Calculated properties

We ran DFT-PBEsol on wurtzite AlN [P63mc] and found that its Hill shear modulus is 119.8 GPa, its VRH Young's modulus is 300.1 GPa, its elastic constant C11 is 381.4 GPa, its elastic constant C12 is 137.7 GPa, its elastic constant C13 is 107.4 GPa and its elastic constant C33 is 355.6 GPa. Experiment gives it a shear modulus of 130 GPa, a Young's modulus of 350 GPa (hexagonal, ceramic, approximate), a C11 of 410 GPa (wurtzite, 300 K), a C12 of 140 GPa (wurtzite, 300 K), a C13 of 98.9 GPa (single crystal, 300 K) and a C33 of 395 GPa (hexagonal, single crystal, 298 K).
When ordered Mo0.5W0.5Cr5 [Pmmm] (1 + 1 superlattice) is calculated with r2SCAN+rVV10, the electronic DOS in a window of about ±0.4 eV centered on the Fermi energy is 0.670 states/eV per atom.
When Co2TiSi2 [I4/mmm] is calculated with PET-OMat-S (machine-learned potential), the mean atomic volume is 12.9 Å³/atom.
When InAuHf [F-43m] is calculated with DFT (LDA), the formation energy per atom is -0.43 eV/atom.